Q: What does r2SCAN+U+rVV10 give for sarcopside-type Ni3(PO4)2 (space group P21/c)?
A: The computed least direct gap is 4.09 eV.
When it is measured, the band gap is 4.74 eV (powder, diffuse reflectance).

Task: estimate the DFT-HSE06 result for Gd3Si2O8Br (space group Pnma, no. 62).
Answer: computed least direct gap 5.67 eV and computed band gap with spin-orbit coupling 5.63 eV